Simulation summary

MgSc2HfO6 [Imm2] was studied in SevenNet-l3i5+D3(BJ) (machine-learned potential), where its volume per atom equals 12 Å³/atom.
ordered Cs$_{0.5}$Rb$_{0.5}$H [P4/mmm] was studied in r2SCAN, where its volume per atom equals 30 Å³/atom.
Cd$_2$HgS$_3$ [Imm2] (-0.75% (001) biaxial strain) was studied in PBE, where its volume per atom equals 26 Å³/atom.
ordered WGe$_{0.5}$Si$_{1.5}$ [I4$_1$md] (ε_[001] = -1%, uniaxial) was studied in r2SCAN, where its volume per atom equals 14 Å³/atom.
Within CHGNet 0.3.0 (machine-learned potential), ScPb$_2$TaO$_6$ [Pmm2] (-2% (001) biaxial strain) is found to have a volume per atom of 14 Å³/atom.
SiPBr [Ima2] (ε_[001] = +3%, uniaxial) was studied in PET-OMAD-S+D3(BJ) (machine-learned potential), where its volume per atom equals 24 Å³/atom.
Within PBEsol, SnGeSiN$_4$ [Pm] (-3.6% (100) biaxial strain) is found to have a volume per atom of 12 Å³/atom.
Within PET-MAD-S 1.6 (machine-learned potential), mercury sulfide [P6$_3$mc] (+0.75% (0001) biaxial strain) is found to have a volume per atom of 26 Å³/atom. Experimentally, unstrained HgS (F-43m) has a volume of 25.05 Å³/atom (diffraction).
Within AM05, ordered Sn$_{0.25}$Si$_{0.75}$O$_2$ [P3m1] is found to have a volume per atom of 20 Å³/atom.
Within PET-MAD-S 1.6 (machine-learned potential), Zr$_2$N$_2$O [I4/mmm] (under 4.5 GPa) is found to have a volume per atom of 17 Å³/atom.
NbZrO4 [P4/nbm] was studied in MACE-MPA-0 (machine-learned potential), where its volume per atom equals 11 Å³/atom.
LaScAl$_2$O$_6$ [Imm2] (ε_[001] = +1.5%, uniaxial) was studied in PET-OMat-S (machine-learned potential), where its volume per atom equals 11 Å³/atom.